DFT results

SrPbCl4 (space group P4/mmm)
functional: LDA
bulk modulus: 47 GPa

Cu4InAu3Sn4 (space group I-42m)
functional: GGA-PBEsol
bulk modulus: 95 GPa

CdLaAuGa (space group F-43m)
functional: PET-OMat-S (machine-learned potential)
bulk modulus: 61 GPa

HfZrCO (space group P4/mmm)
functional: r²SCAN
bulk modulus: 241 GPa

Mg6ZnO7 (space group R-3m)
functional: GGA-PBEsol
bulk modulus: 164 GPa

MgHgZn2Te4 (space group P3m1)
functional: PBE0
bulk modulus: 43 GPa

CaS2 (space group C2/c)
functional: HSE
bulk modulus: 48 GPa

Mo2Ni (space group I4/mcm)
functional: GGA-PBEsol
bulk modulus: 271 GPa

Fe3CoNi2Zn2N2 (space group Fmmm)
functional: PET-OMat-S (machine-learned potential)
bulk modulus: 154 GPa

CsNaMg2Sb2 (space group P4mm)
functional: GGA-PBEsol
bulk modulus: 19 GPa

Mg3Y2Lu (space group P4/mmm)
functional: r²SCAN
bulk modulus: 45 GPa

CaNi2AgZn2 (space group P-3m1)
functional: HSE03
bulk modulus: 68 GPa

Mg4ZnO5 (space group I4/m)
functional: PET-MAD-S 1.6 (machine-learned potential)
bulk modulus: 162 GPa

hcp Rh (space group P6_3/mmc)
functional: LDA
bulk modulus: 317 GPa
experiment: Rh (fcc, Fm-3m): bulk modulus = 276 GPa

WC-type NbN, at 2.5 GPa
functional: r²SCAN
bulk modulus: 343 GPa
experiment: NbN (hexagonal epsilon, P63/mmc) at ambient pressure: bulk modulus = 373 GPa (ceramic, 300 K, ultrasonic measurements)

Sc2GaAlN4 (space group I-4)
functional: GGA-PBEsol
bulk modulus: 167 GPa

LiAgAl2S4 (space group I-42m)
functional: GGA-PBEsol
bulk modulus: 61 GPa

In2Ga4PAs5 (space group Pmm2)
functional: GGA-PBEsol
bulk modulus: 66 GPa

Cs2PbF2Cl2 (space group I4/mmm)
functional: SevenNet-l3i5 (machine-learned potential)
bulk modulus: 20 GPa

Ti2RhPtIn2 (space group P-6m2)
functional: GGA-PBEsol
bulk modulus: 160 GPa

Sr2Si2AsP3 (space group C2)
functional: GGA-PBEsol
bulk modulus: 56 GPa

V4GaSnC2 (space group P-6m2)
functional: HSE
bulk modulus: 191 GPa

LaAgGa2 (space group R-3m)
functional: HSE
bulk modulus: 69 GPa

Se (space group C2)
functional: GGA-PBEsol
bulk modulus: 29 GPa
experiment: Se (hexagonal, P3121): bulk modulus = 9.1 GPa (298 K)